Calculated properties

Task: estimate the AM05 result for InSbSe₂ (space group P3m1, #156).
Answer: mean atomic volume 38.9 A^3/atom

Task: estimate the PBE+D3(BJ) result for cubic CsPbBr3 (space group Pm-3m) (-1.6% uniaxial strain along [111]).
Answer: mean atomic volume 42.1 A^3/atom
Experimentally, unstrained CsPbBr3 (Pm-3m) has a volume of 40.45 Å³/atom (diffraction).

Q: What does DFT (LDA) give for L12 scandium trialuminide?
A: The mean atomic volume is 16.3 A^3/atom.

Task: estimate the DFT-PBEsol result for CrBaSb₂ (space group I4/mmm, #139) (+1.6% strain applied along the [001] axis).
Answer: mean atomic volume 28.9 A^3/atom

Task: estimate the PBE+D3(BJ) result for Mo2S2SeTe (space group P3m1).
Answer: mean atomic volume 19.4 A^3/atom

Q: What does DFT-PBE give for AlGaSe₃ (space group C2/m, #12)?
A: The mean atomic volume is 23.1 A^3/atom.

Q: What does PET-OMat-S (machine-learned potential) give for CsCl-type HgLi (+0.75% strain applied along the [110] axis)?
A: The mean atomic volume is 18.6 A^3/atom.
Experimentally, unstrained HgLi (Pm-3m) has a volume of 17.76 Å³/atom (diffraction).

Task: estimate the DFT-PBEsol result for AlInN₂ (space group P3m1, #156).
Answer: mean atomic volume 12.9 A^3/atom

Q: What does rev-vdW-DF2 give for VTa₂CN₂ (space group Amm2, #38)?
A: The mean atomic volume is 11.0 A^3/atom.

Q: What does DFT-PBE give for niobium monophosphide (space group I4₁md, #109) (biaxial ε∥ = +2.25%, (001) plane)?
A: The mean atomic volume is 16.4 A^3/atom.

Task: estimate the DFT-PBEsol result for aluminium antimonide (space group Pmmn, #59) (biaxial ε∥ = -0.8%, (100) plane).
Answer: mean atomic volume 23.0 A^3/atom
As measured, unstrained AlSb (F-43m) has a volume of 28.86 Å³/atom (diffraction).

Task: estimate the rev-vdW-DF2 result for WMoS2Te2 (space group P-6m2) (+0.5% biaxial strain in the (10-10) plane).
Answer: mean atomic volume 21.5 A^3/atom

Q: What does SevenNet-0 (machine-learned potential) give for Ge5SnN8 (space group F-43m)?
A: The mean atomic volume is 10.9 A^3/atom.

Q: What does PET-OMat-S (machine-learned potential) give for Ni₂Co₃Fe₅ (space group P4/mmm, #123)?
A: The mean atomic volume is 11.4 A^3/atom.

Q: What does PET-OMat-S (machine-learned potential) give for SnSi7 (space group P3m1)?
A: The mean atomic volume is 22.1 A^3/atom.

Task: estimate the DFT-r2SCAN result for TiZrBa₂O₆ (space group P4/mmm, #123) (-1% strain applied along the [001] axis).
Answer: mean atomic volume 13.7 A^3/atom